DFT results

We ran DFT-r2SCAN on HfZrTi2Pd4Cu4Al4 (I-42m) and found that its average volume per atom is 15.0 A^3/atom.
We ran PET-OMat-S (machine-learned potential) on Hf2Au3 intermetallic (I4/mmm) and found that its average volume per atom is 19.2 A^3/atom.
We ran DFT-r2SCAN on Pd5Ag intermetallic (Cmmm) and found that its average volume per atom is 15.3 A^3/atom.
We ran DFT-r2SCAN on calcium gold antimonide (CaAuSb) (P6_3mc) and found that its average volume per atom is 25.3 A^3/atom. Experimentally, CaAuSb (P63/mmc) has a volume of 23.85 Å³/atom (diffraction).
We ran HSE12 on V8Mo3WNi4 intermetallic (I4/mmm) (remark: doubtful: the cell isn't fully relaxed) and found that its average volume per atom is 13.0 A^3/atom.
We ran MACE-MPA-0 (machine-learned potential) on sodium lithium nickel oxide (NaLiNiO2) (P3m1) and found that its average volume per atom is 11.1 A^3/atom.
When Pb3Sn3S4Te2 (Cm) is calculated with PET-OMAD-S (machine-learned potential), the average volume per atom is 27.0 A^3/atom.
When La2Cr2CSi2 (I4/mmm) is calculated with DFT-PBEsol, the average volume per atom is 17.8 A^3/atom.